First-principles data

Within HSE06, Nb$_2$Ru (I4/mmm, #139) is found to have a volume of 16 Å³/atom.

Within PET-OMat-S (machine-learned potential), cristobalite-type PNO (I2$_1$2$_1$2$_1$, #24) (-0.8% uniaxial strain along [100]) is found to have a volume of 13 Å³/atom.

In experiments on BaAu2In2 (Pnma), the volume is 25.51 Å³/atom (293 K, diffraction). Within r2SCAN+SOC, BaAu$_2$In$_2$ (I4/mmm, #139) is found to have a volume of 26 Å³/atom.

Within rMS-RPBEl, ordered Cd$_{0.2}$Zn$_{0.8}$S$_{0.4}$Te$_{0.6}$ (R3m, #160) is found to have a volume of 27 Å³/atom.

Hf2TaNb3N6 (R32) was studied in r2SCAN+SOC, where its volume equals 11 Å³/atom.

ScLu$_2$AlO$_6$ (C2/m, #12) was studied in r²SCAN, where its volume equals 11 Å³/atom.

Within r2SCAN+SOC, AlGa$_{11}$ (Cm, #8) is found to have a volume of 22 Å³/atom.

Hf3MoRu2 (P4/mmm) was studied in PET-OMAD-S (machine-learned potential), where its volume equals 17 Å³/atom.

Within HSE06, ZrPdLi (Fmm2, #42) is found to have a volume of 17 Å³/atom.

In experiments on PdGe (Pnma) at ambient pressure, the volume is 15.75 Å³/atom (diffraction). Within r²SCAN, PdGe (palladium monogermanide) (P2$_1$3, #198) (at 5 GPa) is found to have a volume of 15 Å³/atom.

YHfIr$_2$Al (I-4m2, #119) was studied in optB88-vdW, where its volume equals 20 Å³/atom.

CaCo$_2$Si$_2$ (I4/mmm, #139) was studied in BEEF-vdW, where its volume equals 15 Å³/atom.

Within PBEsol, Ca3Ga3Si2NbO14 (P321) is found to have a volume of 12 Å³/atom.

Within optPBE-vdW, GaAl$_2$BSb$_4$ (Pm, #6) is found to have a volume of 27 Å³/atom.

When unstrained LaTaO4 (Cmc21) is measured, the volume is 13.72 Å³/atom (diffraction). orthorhombic lanthanum orthotantalate (+3% biaxial strain in the (100) plane) was studied in SG4, where its volume equals 14 Å³/atom.

Within r²SCAN, ordered Sc$_2$Zr$_{0.5}$Ti$_{0.5}$In$_3$ (I4/mmm, #139) is found to have a volume of 22 Å³/atom.

Within mBEEF, Sc$_2$HfZn (P4/mmm, #123) is found to have a volume of 21 Å³/atom.

ordered In$_2$Sb$_{0.5}$P$_{0.5}$Bi (I-4, #82) was studied in BLYP, where its volume equals 38 Å³/atom.

GaGeTe (gallium germanium telluride) (C2/m, #12) was studied in r2SCAN+rVV10, where its volume equals 28 Å³/atom.

Within HSE06, SrCu$_2$SiSSe$_3$ (P1, #1) is found to have a volume of 23 Å³/atom.

Within EAM (force field), CoCu$_5$ (C2/m, #12) is found to have a volume of 12 Å³/atom.

BaRuCuGe$_2$ (I-4m2, #119) was studied in r²SCAN, where its volume equals 21 Å³/atom.

BaPtSi3 (I4mm) was studied in SevenNet-l3i5 (machine-learned potential), where its volume equals 20 Å³/atom.

Within PBEsol, VW$_2$ (C2/m, #12) is found to have a volume of 15 Å³/atom.

Within r²SCAN, HfZr3C4 (Cmmm) is found to have a volume of 13 Å³/atom.

In the lab, unstrained Rb2SnCl6 (Fm-3m) shows a volume of 28.94 Å³/atom (diffraction). Within r²SCAN, vacancy-ordered double perovskite rubidium hexachlorostannate(IV) (Fm-3m, #225) (+1% uniaxial strain along [001]) is found to have a volume of 29 Å³/atom.

Experimentally, LaOBr (P4/nmm) at ambient pressure has a volume of 21.31 Å³/atom (diffraction). Within HSE06, LaOBr (lanthanum oxide bromide) (P4/nmm, #129) (at 1 GPa) is found to have a volume of 21 Å³/atom.

Within HISS+SOC, PdNiSn4 (P4/mmm) is found to have a volume of 21 Å³/atom.

Within r²SCAN, CuAl4 (R-3m) is found to have a volume of 15 Å³/atom.

When unstrained Pt3Sn (Pm-3m) is measured, the volume is 16.00 Å³/atom (diffraction). Within vdW-DF-C09, L12 Pt3Sn (Pm-3m) (+0.5% biaxial strain in the (111) plane) is found to have a volume of 16 Å³/atom.

Cu$_3$Au$_3$Ga$_2$ (Fmmm, #69) was studied in PBEsol, where its volume equals 14 Å³/atom.

Measurements on unstrained Nb4N5 (I4/m) find a volume of 11.28 Å³/atom (diffraction). Within HSEsol, Nb$_4$N$_5$ (I4/m, #87) (+1.6% biaxial strain in the (001) plane) is found to have a volume of 11 Å³/atom.